First-principles data

| Compound | Symmetry | Case | Method | Remark | Result | measured |
|---|---|---|---|---|---|---|
| F10Si3 | No. 4 | - | r2SCAN with independent particles and HSE06's gap, where absorption reaches 1 per μm | by direct transitions alone, 0.05 eV above the indirect gap | photon energy at which absorption reaches 1 per μm 4.03 eV | - |
| calcium vanadium oxide (Ca2VO4) | No. 55 | - | r2SCAN+U | - | density 3.89 g/cm³; energy above competing phases 24 meV/atom | - |
| BaK3NaO12W3 | No. 206 | - | r²SCAN | - | shear modulus 12 GPa; Young's modulus 33 GPa | - |
| CrFKO4Zn | No. 33 | - | r²SCAN | - | Debye mean of the sound speeds 3.05 km/s; highest sound speed in any direction 5.11 km/s; lowest sound speed in any direction 2.45 km/s; acoustic impedance of a polycrystal 15.8 MRayl; least lattice thermal conductivity at 300 K by Cahill's model 0.85 W/(m K) | - |
| yttrium aluminum oxide (YAl3O6) | No. 12 | temperature: 300, grain: 20 | Boltzmann equation in PET-MAD, on a structure that the potential relaxed and DFT didn't | - | mean lattice thermal conductivity at 300 K by the Boltzmann equation in a learned potential 12.42 W/(m K); lattice thermal conductivity in its best direction at 300 K by the Boltzmann equation in a learned potential 13.66 W/(m K); lattice thermal conductivity in its worst direction at 300 K by the Boltzmann equation in a learned potential 10.99 W/(m K); ratio of the best direction's lattice thermal conductivity to the worst's at 300 K by the Boltzmann equation in a learned potential 1.24; mean lattice thermal conductivity with one isotope of each element at 300 K by the Boltzmann equation in a learned potential 12.43 W/(m K); mean width of the phonons, as a share of their frequency, at 300 K by the Boltzmann equation in a learned potential 1.44 % | - |
| (NO)(PF5)(PF6) | P1 | - | r2SCAN+rVV10 | - | density 2.61 g/cm³; energy above competing phases 14 meV/atom; cohesive energy 4.02 eV/atom | - |
| silver arsenide (Ag3As11) | No. 8 | - | r²SCAN | - | density 5.43 g/cm³; energy above competing phases 162 meV/atom; cohesive energy 2.71 eV/atom; states at Fermi level 0.23 per eV per atom | - |
| TiTaVO6 | I41md | - | r2SCAN+U | - | net magnetic moment 0.00 μB per atom | - |
| lanthanum copper zinc phosphide (LaCuZnP2) | No. 10 | - | r²SCAN | - | net magnetic moment 0.00 μB per atom | - |
| potassium lithium vanadium oxide (K2LiVO4) | No. 12 | - | HSE06 | - | calculated band gap 5.65 eV | - |
| barium cerium manganese oxide (Ba2CeMnO6) | No. 225 | - | r²SCAN | - | formation energy -3.02 eV per atom | - |
| indium gallium nitride (InGa2N3) | No. 36 | - | r2SCAN+rVV10 | - | shear modulus 90 GPa; Young's modulus 231 GPa | - |
| Cl2Fr4Se | No. 65 | - | r2SCAN+rVV10 | - | bulk modulus 7 GPa | - |
| platinum selenide (PtSe) | No. 84 | - | r²SCAN | with spin-orbit coupling | energy above competing phases 34 meV/atom | - |
| iridium gallium boride (Ir6Ga2B) | No. 225 | - | Meep, on r2SCAN+rVV10 | - | contrast of the mask's dense lines 96.7 %; mask's difference in best focus between two pitches 5.3 nm | - |
| CuC2H6SeCl | P21/c | (100) surface | r2SCAN+rVV10 | - | ionization potential 4.25 eV | - |
| BC5Cs | No. 187 | - | HSE06 | - | formation energy -0.10 eV per atom | - |
| calcium aluminum chromium oxide (Ca3Al2Cr3O12) | No. 230 | - | r2SCAN+U | the magnetic order is undecided | net magnetic moment 0.30 μB per atom | - |
| In2GaAlSiTe4 | P1 | - | strained cells' levels (r2SCAN, without spin-orbit coupling) | - | electrons' deformation potential 2.2 eV | - |
| barium cuprate (BaCuO2) | No. 63 | - | r2SCAN+U with independent particles and r2SCAN+U's gap, where absorption reaches 1 per μm | by direct transitions alone, 0.07 eV above the indirect gap | photon energy at which absorption reaches 1 per μm 1.67 eV | - |
| Mn2TeS | Pmn21 | - | r2SCAN+rVV10 | - | formation energy -0.77 eV per atom | - |
| barium bismuth niobium oxide (Ba2BiNbO6) | No. 12 | spin-paired calculation | HSE06 | - | calculated least direct gap 3.17 eV; density 7.14 g/cm³ | Ba2BiNbO6 (double perovskite, R-3): smallest direct gap = 3.24 eV (film, UV-vis transmission and reflection) |
| GaGe3Si4 | No. 25 | - | r²SCAN | - | bulk modulus 80 GPa | - |
| lutetium copper tantalum oxide (LuCu6Ta7O22) | No. 5 | (1 1 -2) facet | r²SCAN | perhaps lowered by a distortion | surface energy 1.15 J/m² | - |
| potassium bismuth telluride (K3BiTe3) | No. 198 | - | r2SCAN+rVV10 | - | shear modulus 8 GPa; Young's modulus 19 GPa | - |
| F2Sr2Te | No. 139 | - | r²SCAN | or more | hole mass in the heaviest direction 50 mₑ | - |
| sulvanite-type copper tantalum telluride | - | - | HSE06 | - | calculated least direct gap 2.25 eV | - |
| manganese vanadium oxide (MnVO3) | No. 9 | - | r²SCAN | - | volume 10.1 Å³ per atom | - |
| Bi3S6Sb | No. 12 | - | r2SCAN+D4 | - | density 5.83 g/cm³ | - |
| Cs4Ga2SnTe8Zn | No. 9 | - | r²SCAN | - | calculated band gap 0.90 eV | - |
| Tl2Pb2ZrTe5 | P41 | - | HSE06 | - | calculated least direct gap 1.31 eV; calculated band gap with spin-orbit coupling 0.75 eV | - |
| cesium nickel tungsten oxide (Cs2Ni2W3O12) | No. 198 | - | r²SCAN | - | calculated band gap 3.08 eV | - |